sodalite-type WAl<sub>6</sub>Ca<sub>4</sub>O<sub>16</sub> (#217) / PBE+U / formation enthalpy: -3.2 eV per atom
hcp Ru (P63/mmc) / DFT-PBEsol / K<sub>0</sub>: 349 GPa [measured: bulk modulus = 320.8 GPa (300 K)]
Fe2MnSi (Fm-3m) / vdW-DF2 / volume: 12 Å³/atom [measured: volume = 10.92 Å³/atom (diffraction)]
dolerophanite (Cu<sub>2</sub>O<sub>5</sub>S) / DFT-HSE06 / volume: 12 Å³/atom [measured: volume = 11.94 Å³/atom (diffraction)]
orthorhombic AuCdCsS<sub>2</sub> (#67), r2SCAN+rVV10 optimized structure / r2SCANh / calculated E<sub>g</sub> (direct): 3.38 eV
rhombohedral SnP<sub>2</sub>S<sub>6</sub> (#146) / PBE0 / length of lattice vector a: 6.066 Å / c-axis length: 22.094 Å [measured: a = 5.999, c = 19.424 Å (layered rhombohedral R3, hexagonal setting)]
KInS2 (C2/c) / MS2 / volume: 28 Å³/atom [measured: volume = 27.91 Å³/atom (diffraction)]
marokite (Mn<sub>2</sub>CaO<sub>4</sub>) / revPBE+D3 / length of lattice vector a: 3.185 Å / b-axis lattice constant: 9.934 Å / c-axis length: 9.692 Å [measured: a = 3.147, b = 9.953, c = 9.672 Å (20 K, diffraction, on the paper's own axes)]
fluorite-type SrCl<sub>2</sub> (#225) / DFT-HSE06 / Γ-point TO mode frequency: 132 cm^-1 [measured: zone-centre TO phonon = 147 cm⁻¹ (fluorite)]
orthorhombic Sn<sub>3</sub>HgCs<sub>2</sub>S<sub>8</sub> (#19) / r2SCANh / length of lattice vector a: 7.774 Å / b-axis lattice constant: 12.779 Å / c-axis length: 18.091 Å [measured: a = 7.667, b = 12.341, c = 17.901 Å (293 K, diffraction, on the paper's own axes)]
Cs2AgBiCl6 double perovskite (Fm-3m), on the r2SCAN+rVV10 structure / r2SCAN with spin-orbit coupling / calculated band gap: 1.7 eV [measured: band gap = 2.77 eV (double perovskite)]
A-type Ce<sub>2</sub>O<sub>3</sub> / PBE0 / length of lattice vector a: 3.865 Å / c-axis length: 6.098 Å [measured: a = 3.89, c = 6.07 Å (D5_2 type)]
Ti2CS (P63/mmc) / optB86b-vdW / formation enthalpy: -1.4 eV per atom
cubic SnCs<sub>2</sub>I<sub>6</sub> (#225) / vdW-DF3-opt2 (remark: without LO-TO splitting) / highest phonon wavenumber at q = 0 (without LO–TO splitting): 154 cm^-1
monoclinic CeNaP<sub>2</sub>Se<sub>6</sub> (#14) / PBE0 / volume: 26 Å³/atom [measured: volume = 25.52 Å³/atom (293 K, diffraction)]
orthorhombic Sr<sub>2</sub>Si<sub>5</sub>N<sub>8</sub> (#31), single point on the r2SCAN geometry / G₀W₀@r2SCAN / calculated E<sub>g</sub> (direct): 5.13 eV [measured: optical gap = 4.4 eV (approximate, reflection spectrum)]
A15 GaV<sub>3</sub> (#223) / HSEsol (remark: in its own antiferromagnetic order) / net spin moment: 0.0 μB per atom
ZnTe / SCAN / elastic stiffness coefficient c<sub>33</sub>: 71.6 GPa / elastic stiffness coefficient c<sub>44</sub>: 33.5 GPa / elastic stiffness coefficient c<sub>66</sub>: 33.5 GPa [measured: C44 = 31.2 GPa (300 K)]
orthorhombic SnSr<sub>2</sub>S<sub>3</sub>F<sub>2</sub> (#62) / optB88-vdW / calculated E<sub>g</sub> (direct): 1.89 eV
A15 AlNb<sub>3</sub> / revPBE+D3 / length of lattice vector a: 5.097 Å [measured: a = 5.184 Å (Cr3Si type)]
tetragonal Mn<sub>2</sub>B (#140) / B3LYP / spin magnetic moment μ<sub>S</sub> on the manganese atom: 3.40 Bohr magnetons / spin magnetic moment μ<sub>S</sub> on the boron atom: 0.38 Bohr magnetons
rhombohedral Bi (R-3m) / DFT (LDA) / volume: 33 Å³/atom [measured: volume = 35.07 Å³/atom (78 K, diffraction)]
monoclinic B<sub>4</sub>C (#8), single point on the r2SCAN geometry / G₀W₀@r2SCAN / calculated E<sub>g</sub> (direct): 4.39 eV [measured: B4C (R-3m): band gap = 2.09 eV (optical measurements)]
ilmenite BiNaO<sub>3</sub> / revPBE / length of lattice vector a: 5.712 Å / c-axis length: 16.708 Å [measured: a = 5.567, c = 15.989 Å (diffraction)]
orthorhombic SnCu<sub>2</sub>Tl<sub>2</sub>S<sub>4</sub> (#72) / DFT-r2SCAN / length of lattice vector a: 5.288 Å / b-axis lattice constant: 11.493 Å / c-axis length: 13.603 Å [measured: a = 5.379, b = 11.268, c = 13.413 Å (175 K, diffraction, on the paper's own axes)]
orthorhombic YbCl<sub>2</sub> (#61) / DFT-PBE / volume: 26 Å³/atom [measured: volume = 25.61 Å³/atom (diffraction)]
monoclinic GaBr<sub>3</sub> (#14) / DFT-r2SCAN / volume: 35 Å³/atom [measured: volume = 32.76 Å³/atom (diffraction)]
hexagonal LiIO<sub>3</sub> / DFT-r2SCAN / cohesive energy E<sub>coh</sub>: 3.27 eV per atom
rhombohedral OsCa<sub>3</sub>LiO<sub>6</sub> (#167) / DFT-r2SCAN / cohesive energy E<sub>coh</sub>: 5.52 eV per atom
Sm2Mn3Sb4S12 (C2/m) / optB86b-vdW (remark: in its own antiferromagnetic order; 4f moments left out) / net spin moment: 0.0 μB per atom
Heusler GaVNi<sub>2</sub> / AM05 / spin magnetic moment μ<sub>S</sub> on the nickel atom: 0.00 Bohr magnetons / spin magnetic moment μ<sub>S</sub> on the vanadium atom: 0.00 Bohr magnetons
rhombohedral YbNaS<sub>2</sub> (#166) / optB86b-vdW (remark: in its own antiferromagnetic order) / net spin moment: 0.0 μB per atom [measured: saturation moment per atom = 0.4 μB (in a saturating field, in the basal plane, high-field magnetization)]